First-principles data

Ca4SnGeP4 (Cm) was studied in DFT (r2SCAN), where its average volume per atom equals 23.5 Å³/atom.
tetragonal MgSr₂Al₇ (P-4m2, tetragonal) was studied in hybrid DFT (HSE06) (remark: doubtful), where its N(E) within ~0.2 eV of EF equals 0.221 states/eV per atom.
rhombohedral Mg₂Zn₃S₄Te (R3m, rhombohedral) (-1.5% biaxial strain in the (0001) plane) was studied in hybrid DFT (HSE06), where its unit-cell parameter a equals 3.930 angstrom, its c lattice constant equals 50.16 angstrom, its density equals 3.717 g cm⁻³, its mean nearest-neighbour distance equals 2.399 angstrom, its minimum first-shell distance around Te equals 2.653 angstrom and its maximum first-shell bond length around tellurium equals 2.764 angstrom.
Within DFT (r2SCAN), cadmoselite (CdSe) (remark: without LO-TO splitting) is found to have a maximum zone-center phonon frequency (no LO-TO splitting) of 184 cm-1.
Within AM05, CaY3 (P-6m2) is found to have a N(E) within ~0.2 eV of EF of 1.865 states/eV per atom and an average band velocity magnitude at EF of 1.515 10⁵ m/s.
Within DFT (r2SCAN), rhombohedral ZnSnSe₃ (R-3, rhombohedral) is found to have a lowest zone-centre optic mode frequency (negative when imaginary) of 56.08 cm-1.
Hg2Cd2Se3Te (Pm) was studied in SevenNet-l3i5 (machine-learned potential) (remark: without LO-TO splitting), where its maximum zone-center phonon frequency (no LO-TO splitting) equals 172 cm-1.
Within hybrid DFT (HSE06), tetragonal Na₂ScGaS₄ (I-4, tetragonal) is found to have a computed bandgap of 3.85 eV.
trigonal NiCo₂Sn₂ (P3m1, trigonal) was studied in DFT (r2SCAN), where its ρph(300 K) in the ab plane equals 16.01 uOhm cm, its e-ph resistivity at 300 K (I ∥ c) equals 34.87 uOhm cm, its total EPC strength λ equals 0.235 and its mean free path of electrons at 300 K equals 6.984 nm.
rhombohedral LiNbSe₃ (R3c, rhombohedral) was studied in DFT (r2SCAN) (remark: doubtful), where its orientationally averaged electronic relative permittivity εr,∞ equals 14.91 and its polarization-averaged long-wavelength refractive index equals 3.862.
Within MACE-MPA-0 (machine-learned potential), triclinic InGa₂AlSb₃As (P1, triclinic) is found to have a G_Hill of 23.95 GPa, a Hill Young's modulus EH of 61.72 GPa, a maximum phonon frequency at Γ (simulation cell) of 297.4 cm-1, a mixing energy relative to In₃AlSb₃As and Ga₃AlSb₃As in the Cm structure of 5.844 meV per atom, a Hill-averaged Poisson ratio of 0.288 and an empirical-model Hv of 3.617 GPa.
Within Stillinger-Weber (force field), 4H-ZnS (at 2.5 GPa) is found to have an average volume per atom of 19.2 Å³/atom. When ZnS (4-layer polytype, P63mc) at ambient pressure is measured, the volume is 19.81 Å³/atom (diffraction).